DFT results

Formula; Symmetry; Case; Method; Average volume per atom [Å³ per atom]; measured
MnCr2TiSe6; R3, #146; -; DFT-PBEsol; 18.9; -
C7H9N; Fdd2; at 0.5 GPa; r2SCAN+rVV10; 8.5; C7H9N (Fdd2) at ambient pressure: volume 9.48 Å³/atom (120 K, diffraction)